Formula & Space group & Case & Method & Remark & Result & experimental value \\
\hline
monoclinic ordered Ta$_{0.4}$Nb$_{0.6}$As & C2/m, no. 12 & under 12 GPa & r²SCAN & doubtful: the cells may differ in a second way, such as a distortion that only some of them made, so their differences needn't come from the stated change & near-Fermi-level density of states (DOS, window half-width ≈ 0.2 eV) 0.361 states/eV per atom & - \\
monoclinic BeCd$_4$Se$_2$Te$_3$ & Cm, no. 8 & uniaxial [001] strain of +1% & r²SCAN & - & strain energy E$_s$ 0.277 meV atom⁻¹; stress along the uniaxial loading direction (positive for tension) 0.332 GPa & - \\
cubic perovskite PbMoO$_3$ & Pm$\bar{3}$m, no. 221 & - & rev-vdW-DF2 & - & mass per unit volume 9.100 g cm⁻³; mean distance to the closest neighbouring atom 2.166 Å; cell length a 4.002 Å; Mo-site bond distance averaged over the first neighbor shell 2.001 Å & a = 3.999 Å (neutron powder diffraction at room temperature) \\
rhombohedral BiRuAl$_2$O$_6$ & R3, no. 146 & - & PET-OMat-S (machine-learned potential) & - & elastic stiffness c44 66.25 GPa & - \\
NbW$_{2}$GeSi$_{5}$ & I4mm & - & PET-MAD-S 1.6 (machine-learned potential) & - & bulk modulus B 183 GPa & - \\
InScSTe$_2$ & - & isolated sheet, in-plane ε$_{xx}$ = ε$_{yy}$ = -2% & PET-OMat-S (machine-learned potential) & without LO-TO splitting & highest-frequency Γ mode without LO–TO splitting 283 cm^-1 & - \\
monoclinic In$_3$Sb$_3$Se$_4$Te$_5$ & Cm, no. 8 & - & PBE+D3(BJ) & - & atomic volume 29 Å3/atom & - \\
tetragonal AlNbO$_4$ (aluminium niobate) & P$\bar{4}$m2, no. 115 & under 12 GPa & mBJ & doubtful & direction-averaged hole mass m$_h$ (harmonic mean) 1.221 mₑ & - \\
orthorhombic Pb$_5$S$_2$Se$_2$Te & Amm2, no. 38 & - & GGA-PBEsol & - & mass per unit volume 8.072 g cm⁻³; mean distance to the closest neighbouring atom 2.951 Å; cell length a 6.116 Å; b-axis length 6.115 Å; unit cell dimension c 30.49 Å & - \\
monoclinic MgScGaSnN$_4$ & Pm, no. 6 & (100) in-plane biaxial strain of +2.4% & GGA-PBE & - & atomic volume 14 Å3/atom & - \\
tetragonal IrRh & P4/mmm, no. 123 & - & GGA-PBE & - & cell length a 2.719 Å; unit cell dimension c 3.857 Å; mass per unit volume 17.19 g cm⁻³; mean distance to the closest neighbouring atom 2.719 Å; d$_{min}$(Ir–first shell) 2.719 Å; first-shell Ir bond distance (max.) 2.723 Å & - \\
ZnMnTe2 & Pmmm & +2.25% biaxial strain in the (010) plane & revTPSS & - & calculated band gap E$_g$ 0.0 eV & unstrained ZnMnTe2 (alloy, F-43m): optical gap 2.0 eV (UV-vis-NIR absorption edge) \\